Calculated properties

Si2N2O in Cmc21 was studied in WC, where its calculated minimum direct energy gap equals 5.025 eV. Mg2AgAlTe4 in I-42m (-1.5% biaxial strain in the (100) plane) was studied in GW (G0W0@HSE06), where its calculated minimum direct energy gap equals 3.186 eV. Within DD-RSH-CAM, tetragonal SeO₃ (selenium trioxide) in P4̄2₁c, tetragonal (P = 4 GPa) is found to have a calculated minimum direct energy gap of 6.230 eV. Within M05-2X, trigonal Mg₃HgZn₄Te₈ in P3m1, trigonal is found to have a calculated minimum direct energy gap of 3.982 eV. orthorhombic Ca₃SnF₂ in Cmcm, orthorhombic (P = 2 GPa) was studied in DFT-HSE06, where its calculated minimum direct energy gap equals 1.545 eV. TiSn3S7Se in R3m was studied in evGW@r2SCAN, where its calculated minimum direct energy gap equals 1.702 eV. Within GW (G0W0@r2SCAN), InScB2N4 in P3m1 (on the lattice of InAlB2N4) is found to have a calculated minimum direct energy gap of 2.636 eV and a median of the optical transition energies of 8.453 eV. Within DFT-HSE06, monoclinic Si₂H₄O₂SSe in Pc, monoclinic is found to have a calculated minimum direct energy gap of 4.494 eV. Within HLE17, trigonal GeSe₂ (germanium diselenide) in P3₁21, trigonal is found to have a calculated minimum direct energy gap of 1.450 eV. Experimentally, GeSe2 (P21/c) has a band gap of 2.5 eV (crystalline). rhombohedral CdI₂ (cadmium iodide) in R3̄m, rhombohedral was studied in HISS, where its calculated minimum direct energy gap equals 3.616 eV. Experimentally, CdI2 (P63mc) has a smallest direct gap of 3.8 eV (at an unstated temperature, by optical reflectivity, on a single crystal). trigonal Ce₂HfO₆ in P3̄m1, trigonal was studied in DFT-r2SCAN, where its calculated minimum direct energy gap equals 1.893 eV. tetragonal MgGeP₂ (magnesium germanium phosphide) in I4̄2d, tetragonal (+3% biaxial strain parallel to (001)) was studied in HSE12, where its calculated minimum direct energy gap equals 2.055 eV and its median of the optical transition energies equals 5.243 eV. In experiments on unstrained MgGeP2 (sphalerite, F-43m), the band gap is 2.0 eV. Within GW (G0W0@PBE), cubic NaSrHfNbO₆ in F4̄3m, cubic is found to have a calculated minimum direct energy gap of 3.847 eV. Within r2SCAN0, triclinic C₆H₁₄P₄O₄Te₂ in P1̄, triclinic is found to have a calculated minimum direct energy gap of 2.076 eV. orthorhombic ordered Cd₀.₇₅Hg₀.₂₅Te in Pmm2, orthorhombic was studied in GW (G0W0@HSE06), where its calculated minimum direct energy gap equals 1.171 eV. In experiments on Cd0.75Hg0.25Te (alloy, F-43m), the optical gap is 1.15 eV (film, electrodeposited as x = 0.72, annealed at 300 C with Hg loss, optical absorption). anatase TiO2 in I41/amd (+0.75% shear strain between [001] and [110]) was studied in DD-RSH-CAM, where its calculated minimum direct energy gap equals 4.950 eV. When unstrained TiO2 (anatase, I41/amd) is measured, the smallest direct gap is 3.5 eV.